Computed values

[GGA-PBE] Y3Fe5O12 (Ia-3d) (remark: of the electrons alone, at long wavelengths): n = 3.06, birefringence Δn = 0.000; vs lab value: refractive index = 2.2 (garnet, single crystal, at 1310 nm)
[rev-vdW-DF2] fluorite cadmium difluoride (Fm-3m, cubic) (remark: without LO-TO splitting): ω_max(Γ) = 300 cm⁻¹; vs lab value: highest zone-centre phonon = 315 cm⁻¹ (300 K, Raman scattering)
[AM05] o-LuFeO3 (remark: in its own antiferromagnetic order): total magnetic moment per atom = 0.00 Bohr magnetons per atom; vs lab value: saturation moment per atom = 0.0108 μB (orthoferrite, in a saturating field, weak ferromagnetic moment of canted antiferromagnet)
[evGW0] monoclinic Nb3Se5Cl7 (P2_1/m, monoclinic), on the r2SCAN+rVV10 structure: calculated smallest direct gap = 2.49 eV; vs lab value: band gap = 1.49 eV (monoclinic, 300 K)
[GGA-PBEsol] SiB6 (Pm-3m): formation energy from the elements = 0.47 eV per atom; vs lab value: SiB6 (phase not stated): formation enthalpy = -117 kJ/mol
[HSE06 hybrid DFT] orthorhombic RuGa2 (Fddd, orthorhombic): unit-cell edge length a = 4.723 Å, length of lattice vector b = 8.167 Å, unit-cell edge length c = 8.676 Å; vs lab value: a = 8.19, c = 8.712 Å (orthorhombic TiSi2 type, ceramic, powder XRD, on the paper's own axes)
[vdW-DF-cx] RbY(TeO3)2 (Pnma): formation energy from the elements = -1.96 eV per atom
[B3LYP] tetragonal Zn3P2S8 (P-4n2, tetragonal): calculated smallest direct gap = 3.68 eV; vs lab value: band gap = 3.12 eV (optical)
[r²SCAN+D3] orthorhombic YNiGe3 (Cmmm, orthorhombic): formation energy from the elements = -0.64 eV per atom
[HSE06 hybrid DFT] perovskite rubidium trifluoromanganate: ion-clamped dielectric constant = 2.25; vs lab value: electronic permittivity = 2.09 (single crystal, infrared reflectivity at room temperature)
[RPBE] tetragonal perovskite barium metatitanate: unit-cell edge length a = 3.986 Å, unit-cell edge length c = 4.447 Å; vs lab value: a = 3.992, c = 4.036 Å (ferroelectric tetragonal perovskite, 300 K)
[revPBE] Er-211 (Er-211): unit-cell edge length a = 12.230 Å, length of lattice vector b = 5.699 Å, unit-cell edge length c = 7.251 Å; vs lab value: a = 12.12, b = 5.613, c = 7.093 Å (diffraction, on the paper's own axes)
[OFR2] CaZn2N2 (P-3m1): calculated band-gap energy = 0.79 eV; vs lab value: band gap = 1.9 eV (crystalline CaZn2N2, powder, 300 K, optical absorption)
[r²SCAN+rVV10] trigonal Pd2In3 (P-3m1, trigonal): formation energy from the elements = -0.56 eV per atom; vs lab value: formation enthalpy = -285 kJ/mol (at 300 K, by direct drop calorimetry)
[DFT-LDA] NaCl-type ytterbium(III) phosphide: elastic constant C33 = 209 GPa, elastic constant C44 = 27.6 GPa, elastic constant C66 = 27.6 GPa; vs lab value: C44 = 62 GPa (NaCl structure, single crystal, Brillouin scattering)
[r²SCAN+D4] TiOCl (Pmmn): elastic constant C33 = 27.2 GPa, elastic constant C44 = 10.3 GPa, elastic constant C66 = 49.9 GPa
[PBE0] trigonal SrGe2 (strontium digermanide) (P-3m1, trigonal): average volume per atom = 25.3 A^3/atom; vs lab value: volume = 25.11 Å³/atom (diffraction)
[r2SCAN meta-GGA] hexagonal Eu9MgB20O41S2 (P6_3/m, hexagonal): total magnetic moment per atom = 0.78 Bohr magnetons per atom
[revPBE] rock-salt lead monotelluride: average volume per atom = 36.4 A^3/atom; vs lab value: volume = 29.18 Å³/atom (diffraction)
[revPBE+D3] 2-manganese tetraphosphide: total magnetic moment per atom = 0.00 Bohr magnetons per atom
[GGA-PBEsol] alpha-AgGaO2 (R-3m): unit-cell edge length a = 2.985 Å, unit-cell edge length c = 18.521 Å; vs lab value: a = 2.989, c = 18.523 Å (3-layer polytype, powder XRD)
[HSEsol] monoclinic LiSrBO3 (P2_1/c, monoclinic): calculated smallest direct gap = 6.49 eV
[PBE0] MnPSe3 (R-3), on the r2SCAN+rVV10 structure: calculated smallest direct gap = 3.14 eV; vs lab value: optical gap = 2.5 eV
[HSE06+D3] orthorhombic Ba2BiInS5 (Cmc2_1, orthorhombic): average volume per atom = 26.1 A^3/atom; vs lab value: volume = 27.36 Å³/atom (293 K, diffraction)
[r²SCANh] ICl (P21/c): calculated band-gap energy = 2.72 eV
[BLYP] orthorhombic Sr2SnSe5 (P2_12_12, orthorhombic): average volume per atom = 30.2 A^3/atom; vs lab value: volume = 26.99 Å³/atom (293 K, diffraction)
[LAK] alpha-manganomanganic oxide: average volume per atom = 11.5 A^3/atom; vs lab value: volume = 11.25 Å³/atom (295 K, diffraction)
[r²SCAN-L] β-strontium carbodiimide: formation energy from the elements = -0.93 eV per atom; vs lab value: SrCN2 (phase not stated): formation enthalpy = -72.5 kcal/mol (298 K)
[r²SCAN+rVV10] orthorhombic Ca2CuO3 (dicalcium cuprate) (Immm, orthorhombic): elastic constant C33 = 286 GPa, elastic constant C44 = 114 GPa, elastic constant C66 = 46.3 GPa
[rVV10] spinel MnV2O4: elastic constant C33 = 198 GPa, elastic constant C44 = 41.2 GPa, elastic constant C66 = 41.2 GPa
[r2SCAN meta-GGA] K3Nb2AsSe11 (Cc): formation energy from the elements = -0.86 eV per atom
[vdW-DF3-opt2] monoclinic KEuSiS4 (P2_1, monoclinic): unit-cell edge length a = 6.508 Å, length of lattice vector b = 6.488 Å, unit-cell edge length c = 8.560 Å, β = 108.05 degrees